Calculated properties

- zinc-blende AlN: HSE06 hybrid DFT theoretical minimum direct band gap 5.387 eV; vs experiment: AlN (F-43m): smallest direct gap = 5.93 eV (film, spectroscopic ellipsometry)